formula  symmetry  case  experiment  functional  remark  highest-frequency Γ mode without LO–TO splitting [cm⁻¹]
CdSiO3 (cadmium metasilicate)  P21/c, monoclinic  -  -  DFT (r2SCAN)  without LO-TO splitting  1127
La2PdCdSb2O2  P-4m2, tetragonal  -  -  MACE-MPA-0 (machine-learned potential)  without LO-TO splitting  365
ZnS (zinc sulfide)  P3m1, trigonal  pressure: 6 GPa  ZnS (F-43m) at ambient pressure: highest zone-centre phonon 277.5 cm⁻¹ (16 K, Raman scattering)  DFT-PBEsol  without LO-TO splitting  369
C6H3I3  P212121  at 1.5 GPa  -  PET-MAD-S 1.6+D3(BJ) (machine-learned potential)  without LO-TO splitting  3212
TaSnSe2  P63/mmc  -  -  DFT-PBEsol  without LO-TO splitting  282
Ti3Ru2Tl3  P-62m  -  -  MACE-MPA-0 (machine-learned potential)  without LO-TO splitting  189
ordered Ba0.5Sr0.5Al2O4  P-31m, trigonal  -  -  rigid-ion Morse (force field)  without LO-TO splitting  835
Cs2O (cesium oxide)  -  freestanding sheet  -  CHGNet 0.3.0+D3(BJ) (machine-learned potential)  without LO-TO splitting  272
Lu3MnFeSb3O14  R-3m, rhombohedral  -  -  PET-OMat-S (machine-learned potential)  not the ground state; without LO-TO splitting  781
ZrV2NiSi2  R-3m, rhombohedral  -  -  SevenNet-l3i5 (machine-learned potential)  doubtful: it relaxed to a cell whose proportions differ from the given one's by over 8%; without LO-TO splitting  387
CrW3C2N2  P3m1  -  -  hybrid DFT (HSE06)  without LO-TO splitting  750
SrMg2Pt  Cmcm  -  -  DFT-PBEsol  without LO-TO splitting  267
ordered Cd0.25Hg0.75S0.75Te0.25  R3m, rhombohedral  -  -  DFT (LDA)  without LO-TO splitting  276
NiPtSi4  P21212, orthorhombic  -  -  DFT-PBEsol  without LO-TO splitting  449
RuPd4NiSi3  Amm2, orthorhombic  -  -  MACE-MPA-0 (machine-learned potential)  without LO-TO splitting  376
LaGaO  P4/nmm, tetragonal  -  -  MACE-MPA-0 (machine-learned potential)  without LO-TO splitting  429